DFT results

formula; symmetry; measured; method; result
CrSi2Ti2; P4/mbm, #127; -; DFT (r2SCAN); "ε_2^inter(0.5 eV) 33; ε_2^inter(0.75 eV) 39; ε_2^inter(1 eV) 34; ε_2^inter(1.25 eV) 31; ε_2^inter(1.5 eV) 27; ε_2^inter(2 eV) 25"
MnFeO3; Ibca; -; r2SCAN+U; "occupation n_3d per Mn atom 4.9; occupied Mn 3d band centre relative to the VBM -3.56 eV; occupation n_3d per Fe atom 5.6; occupied Fe 3d band centre relative to the VBM -6.21 eV; occupation n_2p per O atom 5.1; occupied O 2p band centre relative to the VBM -3.51 eV"
barium nitride; P-3m1, #164; -; r2SCAN+rVV10; "R(450 nm) 24 %; R(550 nm) 20 %; R(633 nm) 24 %; R(650 nm) 26 %"
I2PY2; P-3m1, #164; -; r2SCAN+rVV10; formation energy -1.8 eV atom⁻¹
As3La2LiRh4; P-4m2, #115; -; DFT (r2SCAN); "ε_2^inter(3 eV) 14; ε_2^inter(5 eV) 8.1"
Li4VF7; F-43m; -; r2SCAN+U shifted to the HSE06 gap; "zero-frequency electronic refractive index 1.38; high-frequency relative permittivity 1.90; refractive index n (λ = 589 nm) 1.39; Abbe no. 77; threshold energy for direct absorption of 1 per micrometer 3.83 eV; theoretical energy difference ΔE (absorption onset minus band gap) 0.10 eV"
Hg2Ru2O7; Fd-3m; -; DFT (r2SCAN); "elastic stiffness C11 276 GPa; elastic stiffness C12 136 GPa; elastic stiffness C44 92.6 GPa"
Ag13Sb2; P-1, #2; -; DFT (r2SCAN); "zz component of the Sb electric-field-gradient tensor in its principal axis system 4.59 ×10²¹ V/m²; Sb quadrupolar asymmetry parameter η_Q 0.67; magnitude of the Sb quadrupole coupling constant 60.2 MHz; Sb NQR frequency ν_NQR (highest line) 16.8 MHz"
C18H16O3; P-1, #2; -; r2SCAN+rVV10; "hole eff. mass (18° from [111]) 24 m0; hole eff. mass (11° from [11−1]) 32 m0"
As2NaPd5; Immm, #71; -; DFT (r2SCAN); "zz component of the Na electric-field-gradient tensor in its principal axis system 0.29 ×10²¹ V/m²; Na quadrupolar asymmetry parameter η_Q 0.23; magnitude of the Na quadrupole coupling constant 0.720 MHz; Na NQR frequency ν_NQR (highest line) 0.363 MHz; zz component of the As electric-field-gradient tensor in its principal axis system 11.5 ×10²¹ V/m²; As quadrupolar asymmetry parameter η_Q 0.58"
NaNbOBr4; C2; -; r2SCAN+rVV10; "average net Bader charge per Na atom 0.90 e; average net Bader charge per Nb atom 2.44 e; average net Bader charge per O atom -1.07 e; average net Bader charge per Br atom -0.57 e"
Sr2RhZn5; I4mm; -; DFT (r2SCAN); cell volume per atom 23 A^3/atom
Pt2Sc; C2/m, #12; -; DFT (r2SCAN); "ε_2^inter(3 eV) 16; ε_2^inter(5 eV) 10"
FrN2P; C2/c, #15; -; DFT (r2SCAN); "formation energy relative to the convex hull 0.0 meV/atom; crystal density 5.63 g/cc; heat of formation with spin-orbit effects included -0.641 eV atom⁻¹"
AcK2Np3O12; R-3m, #166; -; DFT (r2SCAN); theoretical E_gap 0.0 eV
parahilgardite (Ca2B5O9Cl·H2O); -; volume = 10.25 Å³/atom (diffraction); DFT (r2SCAN); cell volume per atom 10 A^3/atom
BaYAu2; P4/mmm; -; DFT (r2SCAN); formation energy -0.8 eV atom⁻¹
CoMn2Pt; P4/mmm, #123; -; DFT (r2SCAN); "fractional change in magnetic moment per fractional change in volume 0.25; inverse volume compressibility 185 GPa"
As2BaF8; C2/m, #12; -; r2SCAN+rVV10 shifted to the HSE06 gap; "zero-frequency electronic refractive index 1.62; high-frequency relative permittivity 2.62; refractive index n (λ = 589 nm) 1.64; optical birefringence (λ → ∞) 0.096; refractive-index anisotropy at 589 nm 0.103; Abbe no. 52"
As2CsMgPZn3; Pmm2, #25; -; DFT (r2SCAN); "DOS effective mass m_d* of the conduction band 0.43 m0; effective density of states at the conduction band edge at room temperature 7e+18 cm^-3; spacing of the two lowest CBs 0.93 eV; hole effective mass 0.65 m0; hole density-of-states effective mass 1.5 m0; VB effective density of states at room temperature 4.7e+19 cm^-3"
BiC2SbZr4; P-6m2, #187; -; DFT (r2SCAN); ρλ along the worst axis 35.3 ×10⁻¹⁶ Ω m²
C13H7ClN2O2; P-1, #2; -; r2SCAN+rVV10 shifted to the HSE06 gap; "zero-frequency electronic refractive index 1.87; high-frequency relative permittivity 3.50; refractive index n (λ = 589 nm) 1.94; optical birefringence (λ → ∞) 0.513; refractive-index anisotropy at 589 nm 0.597; Abbe no. 16"
Ba3Ga2H6O18P6; R-3, #148; -; DFT (r2SCAN); "G 33.3 GPa; Young's modulus E 85.2 GPa; Poisson ratio 0.28; crystal density 3.77 g/cc; inverse volume compressibility 62.1 GPa; universal anisotropy index A^U 0.24"
LaCoRuGe2; I-4m2; -; DFT (r2SCAN); "ε_2^inter(3 eV) 9.1; ε_2^inter(5 eV) 8.1"